{"formula": "ordered Sn0.5Ge0.25Si0.25", "sg": "Pmm2", "case": "+1.5% biaxial strain in the (001) plane", "xc": "DFT-LDA", "volume [Å³/atom]": 26.9}
{"formula": "HgTe", "sg": "F-43m", "case": "at 6 GPa", "xc": "DFT (PBEsol)", "volume [Å³/atom]": 31.0, "experimental value": "HgTe (F-43m) at ambient pressure: volume = 33.70 Å³/atom (diffraction)"}